Compound & Space group & System & Theory & Remark & Result & expt. \\
\hline
AuPd & I41/amd & on the lattice of PtPd & r²SCAN & - & room-temperature resistivity 3.1 micro-ohm cm & unstrained AuPd (alloy, Fm-3m): resistivity = 23.53 μΩ cm (293 K, recommended value from a critical evaluation of measurements) \\
Ge1 Ni2 Pd1 & P4/mmm & - & r²SCAN & - & enthalpy of formation -0.22 eV/atom & - \\
Ca1 Mg1 Pt2 Sr1 & Imm2 & - & GGA-PBEsol & - & Debye temperature (elastic) 236.9 K & - \\
ordered Ba$_{0.5}$Sr$_{0.5}$F & R$\bar{3}$m & - & SOGGA & without LO-TO splitting & highest phonon wavenumber at q = 0 (without LO–TO splitting) 283 cm-1 & - \\